First-principles data

| crystal | symmetry | system | measured | functional | remark | result |
|---|---|---|---|---|---|---|
| RuMo₂Se₄ | P-1 | - | - | r²SCAN+rVV10 | - | heat of formation -0.66 eV/atom |
| HfTi₄Te₄ | I4/m | - | - | r2SCAN | - | magnetic moment 0.00 μ_B/atom |
| γ-ZrH | P42/mmc | - | - | r²SCAN+rVV10 | - | ρ 5.89 g/cc; formation energy ΔEcp relative to the most competing phases -13 meV atom⁻¹; cohesive energy 4.66 eV/atom; DOS at the Fermi level 0.43 per eV per atom |
| ScCoNi | P3m1 | - | - | r2SCAN | - | ρ 6.63 g/cc; formation energy ΔEcp relative to the most competing phases 24 meV atom⁻¹; cohesive energy 4.83 eV/atom; DOS at the Fermi level 0.67 per eV per atom |
| NiSbTe | P213 | - | - | r2SCAN | - | volume 21.3 A^3/atom |
| Sm₂Pd₂Pb | P4/mbm | - | volume 22.91 Å³/atom (diffraction) | r2SCAN | - | volume 23.4 A^3/atom |
| SmCoGe₂ | Cmcm | - | - | r2SCAN | - | volume 18.0 A^3/atom |
| 10^18.5 cm⁻³ Be-doped GaAs from growth at 900 °C and anion share 0.5 | - | - | - | VASP (PBEsol with hybrid band edges) | in holes, at the solubility limit | doping limit in cm⁻³ (log10) 20.10 |
| layered LiRhO₂ | - | - | - | r²SCAN+rVV10 | - | volume 9.3 A^3/atom |
| Ba2La2Cu13 | R-3m | - | - | r2SCAN | - | heat of formation -0.06 eV/atom |
| Ir₃ZnB₂ | I-4m2 | - | - | r2SCAN | - | magnetic moment 0.00 μ_B/atom |
| ErCu₄Al | Cmmm | - | - | r2SCAN | 4f moments left out | magnetic moment 0.00 μ_B/atom |
| K₂CdBr₂F₂ | I4/mmm | - | - | rev-vdW-DF2 | - | heat of formation -2.04 eV/atom |
| RbNbO(SO₄)₂ | Pnma | P at the S position | - | the study of a defect (r²SCAN, along one configuration coordinate) | - | defect electron-phonon coupling strength (Huang-Rhys S) 17.0 |
| chalcopyrite CuGaTe₂ | - | - | formation enthalpy -168.2 kJ/mol | HSE06+D3 | - | heat of formation -0.34 eV/atom |
| GaP with 8×10¹⁶ cm⁻³ C at +0.6% strain | - | - | - | VASP (PBEsol) | - | binding energy Eb 43.7 meV; √⟨r²⟩ 2.55 nm; freeze-out temp. 157 K |
| CaAu | P2₁/m | - | - | PBE | - | computed Eg 0.00 eV |
| SrLaAl₆ | P4/nmm | - | - | r2SCAN | - | volume 23.0 A^3/atom |
| Pb₆BeI₁₄ | R3 | - | - | r²SCAN+rVV10 | - | magnetic moment 0.00 μ_B/atom |
| Pb2WO5 | C2/m | - | Pb2WO5 (C2/c): band gap 3.4 eV (powder, UV/Vis reflectance edge) | r2SCAN | - | computed direct band gap 3.59 eV |
| ThGe(PO₄)₂ | P-1 | - | - | r2SCAN | - | magnetic moment 0.00 μ_B/atom |
| Al₁Ga₃₅N₃₆ doped with carbon | - | - | - | HSE06 multiphonon capture (equal parabolas, linear coupling) plus radiative capture | - | log₁₀ of the hole capture coefficient Cp -6.69 cm³/s |
| Sr₃Sn₄Se₇ | C2 | - | - | r²SCAN+rVV10 | - | heat of formation -1.26 eV/atom |
| CsLaBe₄N₄ | P4/mcc | - | - | r²SCAN+rVV10 | - | volume 12.9 A^3/atom |
| Li₃AlTe₃ | C222₁ | - | - | HSE06 | - | computed direct band gap 3.07 eV |
| Li₂PbZn₃Cl₁₂(0001) surface | P-31m | - | - | r²SCAN+rVV10 | - | semilocal ionization energy 8.31 eV; electron affinity χ from a semilocal functional 6.39 eV |
| BaNi₂P₂(101) surface | I4/mmm | spin-paired calculation | - | PBE | - | surface energy γ 0.74 J m-2 |
| MoS2: monolayer MoS2 with 2 Ni and 1 Re added, and 1 Mo and 1 S removed, structure 88ca0f | - | - | - | r2SCAN | - | energy relative to the starting structure 0.01 eV |
| Hg2GaTaO6 | R-3 | - | - | r²SCAN+rVV10 | - | ρ 10.72 g/cc; formation energy ΔEcp relative to the most competing phases 57 meV atom⁻¹; cohesive energy 4.77 eV/atom |
| Cs₂KBiCl₆ | P2₁/c | - | Cs2KBiCl6 (Fm-3m): optical gap 3.35 eV (powder, diffuse reflectance) | r²SCAN+rVV10 | - | computed Eg 4.46 eV |
| LaNdThAl6 | P-6m2 | - | - | r2SCAN | - | volume 24.3 A^3/atom |
| LiBa₂TcO₆ | Fm-3m | - | - | r²SCAN+rVV10 | - | volume 13.0 A^3/atom |